First-principles data

DFT (r2SCAN) run on HfOsP [#157], Se atom occupying a P lattice site (next to 6 Hf and 3 Os), 1 in 9 finished: cell length a = 6.392 Å, c-axis lattice parameter = 3.853 Å, average distance from the dopant site to its 9 nearest neighbors = 2.691 Å, lattice volume change on a per-atom basis = 0.973 %
DFT (r2SCAN) run on Sb₄O₅Cl₂ [#14] finished: cell length a = 6.349 Å, cell parameter along the b axis = 5.164 Å, c-axis lattice parameter = 13.54 Å [experiment: a = 6.244, b = 5.114, c = 13.55 Å (single crystal, 293 K, single-crystal X-ray diffraction, on the paper's own axes)]
DFT (r2SCAN) run on hexagonal perovskite Ba₅Ta₄O₁₅, Sc atom occupying a Ba lattice site (site 1 of 3), 1 in 5 finished: cell length a = 5.754 Å, c-axis lattice parameter = 11.71 Å, lattice volume change on a per-atom basis = -2.095 %
DFT (r2SCAN) run on Pd6Cu2Ge [P-62m] finished: cell length a = 7.249 Å, c-axis lattice parameter = 2.810 Å
r2SCAN+rVV10 run on NbW₃Se₈ [#44], Fe atom occupying a W lattice site (site 1 of 2), 1 in 6 finished: cell length a = 3.320 Å, cell parameter along the b axis = 26.18 Å, c-axis lattice parameter = 5.746 Å, average distance from the dopant site to its 6 nearest neighbors = 2.451 Å, lattice volume change on a per-atom basis = -0.799 %
DFT (r2SCAN) run on Nb₂CuCS₂ [#156] finished: cell length a = 3.362 Å, c-axis lattice parameter = 9.003 Å
DFT (r2SCAN) run on Y₅AgIn₄ [#123] finished: cell length a = 3.585 Å, c-axis lattice parameter = 20.19 Å, mass per unit volume = 6.474 g/cm³, mean distance to the closest neighbouring atom = 3.224 Å, separation of the closest pair of atoms = 3.123 Å
DFT (r2SCAN) run on Y₂Pd₅Si₂ [#123], Ge atom occupying a Si lattice site, 1 in 8 finished: cell length a = 4.143 Å, c-axis lattice parameter = 8.981 Å, average distance from the dopant site to its 5 nearest neighbors = 2.463 Å, lattice volume change on a per-atom basis = 0.457 %